Compound & Space group & Case & observed & Functional & Remark & Result \\
\hline
rhombohedral GaS & R-3m, no. 166 & - & a = 3.605, c = 23.45 Å (3-layer polytype, powder X-ray diffraction) & HSE06+D3 & - & lattice parameter along the a axis 3.589 Å; unit-cell edge length c 23.66 Å \\
trigonal AlRe8Zr3 & P3m1, no. 156 & - & - & LAK & doubtful: it includes the strain energy of another functional's geometry & E_form -0.38 eV/atom \\
orthorhombic Li & Immm, no. 71 & substitutional titanium impurity (Ti_Li), 1 in 48 & - & PBEsol & - & lattice parameter along the a axis 3.029 Å; b lattice parameter 3.039 Å; unit-cell edge length c 4.343 Å; doped-site bond distance d_avg, averaged over the 12 nearest neighbours 3.011 Å; relative change in volume per atom -1.003 % \\
L12 Cu3Pd & Pm-3m, no. 221 & gold substitutional on palladium (Au_Pd), 1 in 8 & - & MACE-MPA-0 (machine-learned potential) & - & energy of substitution 0.27 eV \\
AgHg2GaS4 & I-42m & Cd substituting for Ag, 1 in 4 & - & HSE06 & doubtful: it includes the strain energy of another functional's geometry & energy of substitution 0.14 eV \\
Cd2ZnSe3 & P31m & As substituting for Se (next to 3 Cd and 1 Zn), 1 in 18 & - & PBEsol & doubtful: the moment doesn't fit the electron count, so bands are partly filled on this k-mesh & net μ_spin per cell 0.500 μ_B; maximum site-projected spin moment 0.115 μ_B \\
Sr2MgPd3Ge4 & P-4m2 & neutral Ge vacancy (site 1 of 3), 30-atom cell & - & r2SCAN & - & mean outward relaxation of the nearest neighbours around the defect -0.013 Å; maximum host-atom displacement 0.073 Å \\
tetragonal Cd2SPo & I-42d, no. 122 & - & - & WC & - & volume per atom 30.6 Å^3/atom \\
SrPd2Sb2 & P4/nmm & (100) surface, 9.3 Å film & bulk SrPd2Sb2 (CaBe2Ge2 type, P4/nmm): band gap 0 eV (a metal, no gap) & r2SCAN & - & calculated band gap Eg 0.00 eV \\
spinel ZnGa2O4 & Fd-3m & - & - & rSCAN & doubtful: it includes the strain energy of another functional's geometry & E_form -2.06 eV/atom \\
monoclinic Ti2WHfO8 & C2/m, no. 12 & neutral tungsten antisite on the titanium site (W_Ti), 36-atom cell & - & r2SCAN & - & density of states N(E) averaged over approximately EF ± 0.4 eV 0.288 states/eV per atom; spin polarisation in the vicinity of the Fermi level 74.01 %; net μ_spin per cell 7.998 μ_B; maximum site-projected spin moment 0.892 μ_B \\
tetragonal Al3Zn4AuLa2 & P-4m2, no. 115 & neutral gold antisite on the zinc site (Au_Zn) (site 1 of 3), 30-atom cell & - & HSEsol & - & density of states N(E) averaged over approximately EF ± 0.4 eV 0.422 states/eV per atom \\
tetragonal Ni9VSc2 & P4/mmm, no. 123 & tungsten substitutional on vanadium (W_V), 1 in 4 & - & LDA & - & density of states N(E) averaged over approximately EF ± 0.4 eV 0.628 states/eV per atom \\
LiNbO3-type ZnGeO3 & R3c, no. 161 & - & - & LDA & - & electron effective mass 0.24 m0 \\
HfTe & P-6m2 & (11-20) surface, 9.2 Å film & - & WC+SOC & - & density of states N(E) averaged over approximately EF ± 0.2 eV 0.612 states/eV per atom \\
trigonal AlInAs2 & P3m1, no. 156 & silicon substitutional on aluminum (Si_Al), 1 in 9 & - & rMS-RPBEl & doubtful & energy of substitution 1.88 eV \\